Calculated properties

| Compound | Space group | System | experiment | Method | Remark | Result |
|---|---|---|---|---|---|---|
| cubic Nb3Rh | Fm-3m, cubic | (110) facet, 6.8 Å slab | bulk Nb3Rh (Pm-3n): band gap = 0 eV (a metal, no gap) | HISS+SOC | - | computed band gap 0.00 eV |
| tetragonal SrCaGe | P4/nmm, tetragonal | Y(Ca) defect, on 1 of 8 sublattice sites | - | r2SCAN meta-GGA | doubtful: the moment doesn't fit the electron count, so bands are partly filled on this k-mesh | net spin moment of the cell 0.796 μB; largest spin moment on one atom 0.088 μB |
| rhombohedral KNa2Au3P2 | R-3m, rhombohedral | As(P) defect, on 1 of 16 sublattice sites | - | r2SCANh | - | computed widest gap near the Fermi level 0.990 eV; computed gap between filled and empty levels 0.990 eV |
| triclinic InGa5PAs5 | P1, triclinic | - | - | DFT (PBEsol) | - | hole mass (harmonic mean over directions) 0.072 m_e; energy of mixing from Ga6PAs5 and In6PAs5 in the Cm structure 12.84 meV/atom |
| AgP2BiS6 | P-1 | Cl substituting for S (site 2 of 6), 1 in 24 | - | DFT (PBEsol) | - | substitution energy 0.57 eV |
| monoclinic SrCa2Cu9 | C2/m, monoclinic | Fe(Cu) defect (site 2 of 3), on 1 of 27 sublattice sites | - | r2SCAN meta-GGA | - | lattice constant a 9.077 Å; lattice constant b 5.238 Å; lattice constant c 8.801 Å; mean distance from the doped site to its 6 nearest neighbours 2.530 Å; change in volume per atom 0.247 % |
| WSnS2Se2 | Cm | - | - | rVV10 | - | bulk modulus 27 GPa |
| Ca3MgIn | Cmcm | - | - | PET-OMAD-S (machine-learned potential) | - | bulk modulus 26 GPa |
| monoclinic W2Mo7Pt3 | Pm, monoclinic | Hf(W) defect (site 2 of 2), on 1 of 4 sublattice sites | - | r2SCAN meta-GGA | - | substitution energy -0.74 eV |
| Y8GaGe3Te4 | R-3m | neutral Y vacancy (next to 3 Ge and 3 Te), 32-atom cell, from the pure elements | - | r2SCAN+SOC | doubtful: it includes the strain energy of another functional's geometry | defect formation energy 5.00 eV |
| Ga3AlP2Sb2 | P3m1 | neutral P-on-Al antisite, 32-atom cell | - | r2SCAN meta-GGA | - | density of states within about 0.4 eV of the Fermi level 0.180 states/eV per atom |
| orthorhombic CaTi2O4 | Cmcm, orthorhombic | Li(Ti) defect, on 1 of 12 sublattice sites | - | r2SCAN+D3(BJ)+SOC | - | substitution energy -0.17 eV |